Tm3Sc2Al3O12 (space group Ia-3d) | Boltzmann equation in r2SCAN | fractional contribution of intermode tunnelling to κ<sub>ph</sub> at room temperature from the phonon Boltzmann equation in r2SCAN: 21.17 % | max/min LTC anisotropy at room temperature (DFT-r2SCAN + BTE): 1.00 | smallest principal value of the lattice thermal conductivity tensor at room temperature from the Boltzmann transport equation with r²SCAN: 4.35 W/(m·K) | mean relative phonon linewidth at room temperature (BTE, r2SCAN): 1.88 % | orientation-averaged phonon thermal conductivity at room temperature from r²SCAN Boltzmann transport calculations: 4.35 W/(m·K) | mean phonon thermal conductivity κ<sub>ph</sub> at room temperature and 20 nm grain size calculated with the r2SCAN functional: 1.96 W/(m·K)
diopside (calcium magnesium metasilicate) | Boltzmann equation in r2SCAN | fractional contribution of intermode tunnelling to κ<sub>ph</sub> at room temperature from the phonon Boltzmann equation in r2SCAN: 7.13 % | max/min LTC anisotropy at room temperature (DFT-r2SCAN + BTE): 1.76 | lattice thermal conductivity along the least conductive direction at room temperature (r2SCAN): 5.95 W/(m·K) | mean relative phonon linewidth at room temperature (BTE, r2SCAN): 1.24 % | orientation-averaged phonon thermal conductivity at room temperature from r²SCAN Boltzmann transport calculations: 7.74 W/(m·K); vs measured: thermal conductivity 4.27 W/(m K) (diopside, polycrystal, 293 K, natural aggregate, density 3.24 g/cm3)
ZnSnAsP (space group I2<sub>1</sub>2<sub>1</sub>2<sub>1</sub>, No. 24) | Boltzmann equation in r2SCAN+rVV10 | fractional contribution of intermode tunnelling to κ<sub>ph</sub> at room temperature from the phonon Boltzmann equation in r2SCAN: 0.38 % | max/min LTC anisotropy at room temperature (DFT-r2SCAN + BTE): 1.11 | smallest principal value of the lattice thermal conductivity tensor at room temperature from the Boltzmann transport equation with r²SCAN: 23.29 W/(m·K) | mean relative phonon linewidth at room temperature (BTE, r2SCAN): 0.88 % | average κ<sub>lat</sub> (r2SCAN+vdW, 300 K): 24.5 W/(m·K); vs measured: ZnSnAsP (alloy, I-42d): thermal conductivity 2.3 W/(m K) (300 K, flash thermal diffusivity)
Al4As2O9 (space group Pbam) | Boltzmann equation in r2SCAN | fractional contribution of intermode tunnelling to κ<sub>ph</sub> at room temperature from the phonon Boltzmann equation in r2SCAN: 3.11 % | max/min LTC anisotropy at room temperature (DFT-r2SCAN + BTE): 1.69 | lattice thermal conductivity along the least conductive direction at room temperature (r2SCAN): 12.7 W/(m·K) | mean relative phonon linewidth at room temperature (BTE, r2SCAN): 0.81 % | orientation-averaged phonon thermal conductivity at room temperature from r²SCAN Boltzmann transport calculations: 16.72 W/(m·K)